First-principles data

Task: estimate the MACE-MPA-0 (a learned potential that was trained on PBE), at its own relaxed structure and not DFT's result for CsNO3 (P31).
Answer: average volume per atom 19.4 Å3/atom
Experimentally, it has a volume of 17.70 Å³/atom (diffraction).

Q: What does PBE+D3 give for hexagonal Pd$_2$Ge (P$\bar{6}$2m, No. 189)?
A: The average volume per atom is 14.8 Å3/atom.

Task: estimate the BLYP result for antifluorite sodium oxide.
Answer: average volume per atom 14.7 Å3/atom
When Na2O (Fm-3m) is measured, the volume is 14.25 Å³/atom (diffraction).

Task: estimate the hybrid DFT (HSE06) result for A15 vanadium-gallium.
Answer: average volume per atom 14.7 Å3/atom

Q: What does optB88-vdW give for MAX-phase Ti$_2$GeC?
A: The average volume per atom is 13.4 Å3/atom.

Task: estimate the optB88-vdW result for Na$_2$ZnSn$_2$S$_6$ (Fdd2, No. 43).
Answer: average volume per atom 25.6 Å3/atom
Experiment gives it a volume of 25.28 Å³/atom (293 K, diffraction).

Q: What does hybrid DFT (HSE06) give for θ-Fe4Al13 (C2/m)?
A: The average volume per atom is 14.8 Å3/atom.

Q: What does r2SCAN0 give for zinc selenide?
A: The average volume per atom is 22.7 Å3/atom.
In the lab, it shows a volume of 22.55 Å³/atom (diffraction).